First-principles data

compound; space group; system; experimental value; theory; remark; result
RbLiTa2O6; R32; -; -; DFT (PBE); -; electron band mass 0.47 m0
Mg2AgBiO4; Pmc21; -; -; MACE-MPA-0 (machine-learned potential); without LO-TO splitting; highest Γ-point phonon frequency 562 cm^-1
CaTaO3 (calcium tantalum oxide); Pm-3m, No. 221; -; -; DFT (PBE); -; K0 188 GPa
MgSnO3 (magnesium metastannate); R32, No. 155; pressurized to 5 GPa; -; PET-OMat-S (machine-learned potential); -; cell volume per atom 11 Å³ per atom
Mg2Cd4Se3Te3; P3m1, No. 156; -; -; DFT (PBEsol); -; cell volume per atom 30 Å³ per atom
BaSrTi2O6 (BST50); Amm2, No. 38; (010) in-plane biaxial strain of -1%; -; DFT (PBEsol); -; "maximum first-shell bond length around titanium 2.059 Å; out-of-plane strain normal to (010) 0.513 %"
In6GaAlN8 (indium gallium aluminum nitride); Pm, No. 6; -; -; GFN1-xTB (tight binding); -; cell volume per atom 16 Å³ per atom
NiCo2SiGe; P3m1, No. 156; -; -; revTPSS; -; density of electronic states g(E) within roughly 0.2 eV on either side of the Fermi level 0.762 states/eV per atom
ZrTiN2; P4/mmm; -1.5% uniaxial strain along [001]; -; r2SCAN+rVV10; -; "density of electronic states g(E) within roughly 0.2 eV on either side of the Fermi level 0.386 states/eV per atom; ⟨vF⟩ 7.884 10⁵ m/s"
Ru2CoNiAl4 intermetallic; R-3m, No. 166; +2.4% [0001] uniaxial strain; -; DFT (PBEsol); -; density of electronic states g(E) within roughly 0.2 eV on either side of the Fermi level 0.224 states/eV per atom
PdNiP (palladium nickel phosphide); P-62m, No. 189; -; -; PET-OMat-S (machine-learned potential); -; enthalpy of formation -0.5 eV per atom
α-tungsten diphosphide; -; pressurized to 4.5 GPa; WP2 (Cmc21) at ambient pressure: band gap 0 eV (a metal, no gap); r2SCAN meta-GGA; -; calculated band gap Eg 0.0 eV
Sr2PbTiO6 (strontium lead titanium oxide); P4/mmm, No. 123; -; -; DFT (PBEsol); without LO-TO splitting; highest Γ-point phonon frequency 769 cm^-1
CsSnCl2Br; P4/mmm; -; -; r2SCAN meta-GGA; -; "unit-cell parameter a 5.569 Å; cell length c 5.860 Å; density 3.677 g/cm³; mean nearest-neighbour distance 3.044 Å; minimum first-shell distance around Br 2.930 Å; maximum first-shell bond length around bromine 2.930 Å"
Mg4ZrSnO8 (magnesium zirconium tin oxide); P2/m, No. 10; -; -; r2SCAN meta-GGA; -; cell volume per atom 11 Å³ per atom
Pb2ZrRuO6 (lead zirconium ruthenium oxide); C2/m, No. 12; -; -; DFT (PBEsol); -; magnetization M 0.2 μB/atom
PbSnO2 (lead tin oxide); Cmc2_1, No. 36; -; -; DFT-LDA; -; electron band mass 0.25 m0
VO2 (vanadium dioxide); Pmc2_1, No. 26; -; VO2 (P21/c): volume 9.79 Å³/atom (diffraction); PET-OMat-S (machine-learned potential); not the ground state; cell volume per atom 11 Å³ per atom
Au2AgGe; P-6m2; -; -; r2SCAN meta-GGA; doubtful: it includes the strain energy of another functional's geometry; enthalpy of formation 0.1 eV per atom
Al2PAs; P3m1, No. 156; [0001], [1-100] shear strain component = +2.4%; -; r2SCAN meta-GGA; -; "direction-averaged hole mass mh (harmonic mean) 0.383 m0; strain-induced change in total energy 1.495 meV atom⁻¹; stress in shear 0.920 GPa"
VPtTe4 (vanadium platinum telluride); P2/m, No. 10; pressurized to 6 GPa; -; PET-OMat-S (machine-learned potential); -; cell volume per atom 24 Å³ per atom
Sr2ZrHfO6 (strontium zirconium hafnium oxide); Pmm2, No. 25; -; -; DFT (PBEsol); -; enthalpy of formation -3.4 eV per atom
Ta2NbWAl12 intermetallic; Pmmm, No. 47; pressurized to 10 GPa; -; PET-MAD-S 1.6 (machine-learned potential); -; cell volume per atom 14 Å³ per atom
Ge3Si3N8; P-6, No. 174; -2% [0001] uniaxial strain; -; HSE06@PBE; -; calculated band gap Eg 4.4 eV
ZrGeTe4; Cmc21; +0.75% shear strain between [100] and [001]; -; DFT-LDA; -; "strain-induced change in total energy 0.104 meV atom⁻¹; stress in shear 0.157 GPa"
Dy2IrNi intermetallic; Fm-3m, No. 225; +1% [001] uniaxial strain; -; DFT (PBEsol); -; magnetization M 2.4 μB/atom
Cd6S3Se2Te; P31m; +3% uniaxial strain along [1-100], other dimensions held; -; DFT-LDA; -; "strain-induced change in total energy 5.859 meV atom⁻¹; stress along the uniaxial loading direction (positive for tension) 2.292 GPa"
WZ indium phosphide; -; (11-20) in-plane biaxial strain of -1%; InP (P63mc): band gap 1.42 eV (nanostructure, 300 K, photoluminescence); WC; -; calculated band gap Eg 0.7 eV
MgTiO3 (magnesium titanate); P4mm, No. 99; pressurized to 10 GPa; MgTiO3 (geikielite, R-3) at ambient pressure: band gap 3.7 eV; GW (G0W0@PBE); -; calculated band gap Eg 4.0 eV
BN (boron nitride); P6_3/mmc, No. 194; NiAs-type input structure; BN (phase not stated): formation enthalpy -60.7 kcal/mol (powder, 298 K, combustion calorimetry); vdW-DF-cx; doubtful: it includes the strain energy of another functional's geometry; enthalpy of formation 0.3 eV per atom
Pd2AuAg intermetallic; C2/m, No. 12; pressurized to 5 GPa; -; DFT (PBE); -; cell volume per atom 16 Å³ per atom
AuIn2 intermetallic; I4/mmm, No. 139; -; AuIn2 (Fm-3m): volume 22.91 Å³/atom (diffraction); SevenNet-0 (machine-learned potential); -; cell volume per atom 23 Å³ per atom